monoclinic Cu1 Ga1 O1 S1 [P21/c] | HSE06 | cell parameter a 8.614 Å | cell length b 5.440 Å | unit cell dimension c 5.870 Å | D_calc 4.387 g/cc | average nearest-neighbor distance ⟨dNN⟩ 2.058 Å | β (conventional cell) 93.63 °
AlSCl [P21/m], neutral S-on-Cl antisite, 48-atom cell | optB88-vdW | calculated largest Eg near the Fermi energy 2.491 eV | calculated HOMO-LUMO energy gap ΔEHL 0.326 eV
In5Ga2P3As4 [Cm], neutral In vacancy (site 3 of 5), 42-atom cell, from the pure elements | AM05 (remark: doubtful: it includes the strain energy of another functional's geometry) | formation enthalpy 3.68 eV
Ti2Ag [I4/mmm], Si substituting for Ag, 1 in 9 | HSE06 | ΔE_sub -0.62 eV
PbCo2F6 [P-31m] | r2SCAN | largest on-site spin moment 2.759 μB
tI32-BaGe3 | PBEsol+D3(BJ) | density of states N(E) averaged over approximately EF ± 0.4 eV 0.434 states/eV per atom
triclinic P3 Ru1 [P-1], (001) facet, 10.9 Å thick layer | HSE06 | calculated electronic band gap 0.00 eV
monoclinic ordered GaP0.4As0.4Sb0.2 [C2], (100) facet, 13.4 Å thick layer | PBEsol+D3(BJ) | calculated smallest direct gap 1.004 eV
tetragonal Ge1 Ni1 Pd1 [P4/nmm], substitutional Ag impurity at the Ge site, 1 out of 8 | SCAN | density of states N(E) averaged over approximately EF ± 0.4 eV 0.341 states/eV per atom
monoclinic Fe1 Mn4 Ni5 [C2/m] | GAM | calculated electronic band gap 0.00 eV
PtS2 [P63mc], sheet, 4 layers | TASK (remark: doubtful) | VBM depth below vacuum 6.16 eV
rhombohedral ordered In0.6Ga0.4P0.8Sb0.2 [R3m], (11-20) facet, 8.2 Å thick layer | N12-SX | calculated smallest direct gap 1.915 eV
monoclinic Au1 Bi1 O1 Se1 [P21], substitutional N impurity at the O site (site 1 of 2), 1 out of 8 | PBEsol | ΔE_sub 3.59 eV
triclinic Co1 Fe7 Mn2 [P1] | MEAM (force field) | G_Hill 77.03 GPa | Hill Young's modulus EH 200.7 GPa | highest zone-center phonon frequency of the computed cell 288.3 cm^-1 | mixing energy relative to MnFe4 and MnCo4 in the C2/m structure -26.87 meV/atom | polycrystalline Poisson's ratio ν (Hill average) 0.303 | isotropic aggregate VP 5.870 km/s
fluorite-type PtSn2 [Fm-3m], Co substituting for Sn, 1 in 16 | r2SCAN | cell parameter a 6.431 Å | mean dopant–neighbour distance over the 4 closest atoms 2.766 Å | volumetric strain based on volume per atom -2.498 %
CrGaAl2 [I4/mmm], neutral Al-on-Ga antisite, 32-atom cell | PBEsol | density of states N(E) averaged over approximately EF ± 0.4 eV 0.383 states/eV per atom | total spin moment ms of the cell 0.019 μB | largest on-site spin moment 1.672 μB
AgInTe2 [I-42d], Gd substituting for Ag, 1 in 8 | HSE06 (remark: doubtful: the k-mesh, or the interpolation on it, may be too coarse) | calculated largest Eg near the Fermi energy 0.747 eV; vs observed: undoped AgInTe2 (I-42d): band gap = 0.96 eV
rhombohedral ordered Cd0.25Hg0.25Zn0.5Te [R3m], substitutional Mg impurity at the Zn site (site 2 of 2), 1 out of 8 | PET-OMat-S (machine-learned potential) | ΔE_sub -0.83 eV
Na2CuCl3 [I4/mmm] | HSE06 | calculated electronic band gap 3.19 eV
monoclinic Ag1 Cd1 In1 S3 [Cm] | PBEsol | G_Hill 16.15 GPa | Hill Young's modulus EH 44.57 GPa | polycrystalline Poisson's ratio ν (Hill average) 0.380 | isotropic aggregate VP 4.108 km/s | transverse sound velocity vt of the polycrystalline aggregate 1.809 km/s | elastic-constant Debye temperature TD 210.2 K
Ba2ZnO2Cl2 [C2/m], Sb substituting for Zn, 1 in 6 | PBEsol+D3(BJ) | total spin moment ms of the cell 1.003 μB | largest on-site spin moment 0.282 μB
InAlSbAs [P3m1], (11-20) surface, 13.0 Å film | N12 (remark: doubtful: it includes the strain energy of another functional's geometry) | γ_surf 0.42 J/m^2
monoclinic In2Se (indium(I) selenide) [C2/m], substitutional Tl impurity at the In site (next to 4 In and 2 Se), 1 out of 16 | r2SCAN | density of states N(E) averaged over approximately EF ± 0.4 eV 0.164 states/eV per atom
orthorhombic Ni1 Zr3 [Cmcm] | SevenNet-0 (machine-learned potential) | G_Hill 14.94 GPa | Hill Young's modulus EH 42.88 GPa | polycrystalline Poisson's ratio ν (Hill average) 0.435 | isotropic aggregate VP 4.358 km/s | transverse sound velocity vt of the polycrystalline aggregate 1.473 km/s | elastic-constant Debye temperature TD 183.6 K